Calculated properties

* NbO2 in I41/amd, at 3 GPa: PBEsol average DOS within approximately ±0.2 eV of the Fermi level 0.250 states/eV per atom
* rhombohedral MoHfCN in R3m, on the lattice of TiMoCN: PW91 average DOS within approximately ±0.2 eV of the Fermi level 0.329 states/eV per atom, Fermi velocity averaged over the Fermi surface 5.999 10⁵ m/s
* tetragonal ZrHfN2 in P4/mmm, +0.8% biaxial strain in the (001) plane: PBEsol average DOS within approximately ±0.2 eV of the Fermi level 0.311 states/eV per atom, Fermi velocity averaged over the Fermi surface 10.04 10⁵ m/s, energy difference ΔE with respect to the unstrained lattice 2.757 meV atom⁻¹, ⟨σ_∥⟩ (tension positive) 4.963 GPa
* trigonal Zr2SnTe6 in P-3m1, on the lattice of SnPt2Te6: rev-vdW-DF2 average DOS within approximately ±0.2 eV of the Fermi level 0.402 states/eV per atom
* monoclinic Ti4Si3Ge in P2/m, +1.6% uniaxial strain along [001], other dimensions held: PBE average DOS within approximately ±0.2 eV of the Fermi level 0.519 states/eV per atom
* trigonal Sn2S3Se in P3m1, on the lattice of W2S3Se: PBE+D3(BJ) average DOS within approximately ±0.2 eV of the Fermi level 0.471 states/eV per atom
* beta-MnO2 in P42/mnm: PBE average DOS within approximately ±0.2 eV of the Fermi level 0.194 states/eV per atom, maximum local spin moment 2.212 Bohr magnetons [expt.: ordered moment = 2.34 μB (rutile, for Mn, neutron scattering)]
* tetragonal Ga2Ta3 in P4/mbm, +2% biaxial strain in the (110) plane: PBE average DOS within approximately ±0.2 eV of the Fermi level 0.353 states/eV per atom, energy difference ΔE with respect to the unstrained lattice 13.06 meV atom⁻¹, ⟨σ_∥⟩ (tension positive) 6.168 GPa
* monoclinic Ge2PdNiSi4 in Pm: PBEsol average DOS within approximately ±0.2 eV of the Fermi level 0.291 states/eV per atom
* hexagonal MoN in P63/mmc, -1.6% biaxial strain in the (0001) plane: LDA (VWN) average DOS within approximately ±0.2 eV of the Fermi level 0.374 states/eV per atom
* tetragonal Al4CuAg in P4/mmm: WC average DOS within approximately ±0.2 eV of the Fermi level 0.309 states/eV per atom
* InNbS2Se2 in Pm, +1.5% uniaxial strain along [001], other dimensions held: rev-vdW-DF2 (remark: doubtful) average DOS within approximately ±0.2 eV of the Fermi level 0.188 states/eV per atom